DFT results

With DFT-PBEsol, we obtain for MoRu2Al6 (space group Fmmm, no. 69) a V/N of 14.2 Å³/atom.

Calculations on Cr4N3 (space group I4/mmm, no. 139) with DFT-PBEsol (remark: doubtful) yield an electronic DOS in a window of about ±0.2 eV centered on the Fermi energy of 0.946 states/eV per atom, a spin polarisation near the Fermi level of 17.12 % and a largest on-site spin moment of 1.794 Bohr magnetons.

With DFT-HSE06, we obtain for Ba2Pd4AuBi3 (space group P-4m2) (on the lattice of Ba2Pd4AuSb3) a computed energy band gap of 0.00 eV.

Calculations on Sn4N5 (space group C2/m, no. 12) with MS-B86bl yield an electronic DOS in a window of about ±0.2 eV centered on the Fermi energy of 0.189 states/eV per atom.

Calculations on Ga4Sb3N (space group Pm-3m, no. 221) with DFT-PBEsol (remark: without LO-TO splitting) yield a highest phonon wavenumber at q = 0 (without LO–TO splitting) of 206 cm⁻¹.

With DFT-PBEsol, we obtain for Cs2TaBr6 (space group Fm-3m) a ΔH_f of -1.49 eV per atom.

With r2SCAN+SOC, we obtain for YAg2Al2 (space group I4/mmm, no. 139) a V/N of 20.0 Å³/atom.

With DFT-r2SCAN, we obtain for ordered ScMn2Si0.5Ge0.5C (space group Amm2, no. 38) (+4.5% shear strain between [100] and [001]) a total magnetic moment per atom of 0.70 μ_B/atom.

Calculations on CuAuBiSn2 (space group P3m1, no. 156) with TM (remark: doubtful: the cell isn't fully relaxed) yield a ΔH_f of 0.00 eV per atom.

Calculations on TiMnCoPt (space group Pmmm) with PBEsol+DMFT yield a maximum dynamically screened moment of a d shell in the paramagnetic state of 2.897 Bohr magnetons and a largest instantaneous d-shell moment m_inst of 3.219 Bohr magnetons.

With DFT-r2SCAN, we obtain for Cs2KInH4 (space group Cm, no. 8) a volumetric mass density of 3.306 g/cc, a mean nearest-neighbour distance of 2.420 Å, a lattice parameter a of 8.926 Å, a lattice constant b of 8.478 Å, a cell parameter along the c axis of 5.626 Å and a lattice parameter β (conventional cell) of 90.48 °.

With DFT-PBEsol, we obtain for Cu2BiMnSe4 (space group I-42m, no. 121) a volumetric mass density of 6.178 g/cc, a mean nearest-neighbour distance of 2.451 Å, a lattice parameter a of 5.777 Å, a cell parameter along the c axis of 11.39 Å and an average nearest-neighbor distance at the 4-coordinate Bi site of 2.789 Å.

With optB88-vdW, we obtain for hcp Ta (space group P63/mmc) a V/N of 18.7 Å³/atom. In the lab, Ta (P-421m) shows a volume of 18.34 Å³/atom (diffraction).

Calculations on Cd4SSe3 (space group Pmm2) with WC+SOC yield an electron band mass of 0.05 m0.

Calculations on Nb5CrMn4 (space group P4/mmm, no. 123) with DFT-r2SCAN yield an electronic DOS in a window of about ±0.2 eV centered on the Fermi energy of 0.422 states/eV per atom, a spin polarisation near the Fermi level of -32.06 % and a largest on-site spin moment of 0.867 Bohr magnetons.

Calculations on SrV10O15 (space group Cmce, no. 64) (+3% uniaxial strain along [010]) with MACE-MPA-0 (machine-learned potential) yield a ΔE vs. the undeformed cell of 4.702 meV per atom and a tension-positive uniaxial stress of 4.466 GPa.

Calculations on Fe4PtNi5 (space group C2/m, no. 12) with SevenNet-0 (machine-learned potential) yield a lowest zone-center optical phonon frequency (negative if imaginary) of 67.67 cm⁻¹.

Calculations on cubic monocalcium silicate perovskite (-3% uniaxial strain along [001]) with DD-RSH-CAM yield a computed minimum direct band gap of 8.623 eV.

Calculations on MoRh3Al2 (space group P4/mmm) (-1.5% uniaxial strain along [001]) with DFT-r2SCAN (remark: doubtful: the average over energy may be far from the value at the Fermi level itself, and can even change the other way) yield an electronic DOS in a window of about ±0.2 eV centered on the Fermi energy of 0.312 states/eV per atom.

Calculations on TiPtIn (space group P63/mmc, no. 194) with DFT-r2SCAN yield a volumetric mass density of 11.39 g/cc, a mean nearest-neighbour distance of 2.719 Å, a lattice parameter a of 4.623 Å, a cell parameter along the c axis of 5.634 Å and an average nearest-neighbor distance at the 11-coordinate In site of 2.886 Å.

With vdW-DF-C09, we obtain for C2H3P (space group Cmc21, no. 36) (remark: without LO-TO splitting) a highest phonon wavenumber at q = 0 (without LO–TO splitting) of 2901 cm⁻¹.

Calculations on ScHSSe (space group Cmc21, no. 36) with rev-vdW-DF2 (remark: without LO-TO splitting) yield a highest phonon wavenumber at q = 0 (without LO–TO splitting) of 2254 cm⁻¹.

Calculations on WTa2S2Te4 (space group P3m1, no. 156) with vdW-DF-cx yield an electronic DOS in a window of about ±0.2 eV centered on the Fermi energy of 0.935 states/eV per atom.

With SCAN, we obtain for B19 MoRh (space group Pmma) (+1% biaxial strain in the (100) plane) an electronic DOS in a window of about ±0.2 eV centered on the Fermi energy of 0.783 states/eV per atom and a Fermi velocity averaged over the Fermi surface of 5.055 10⁵ m/s.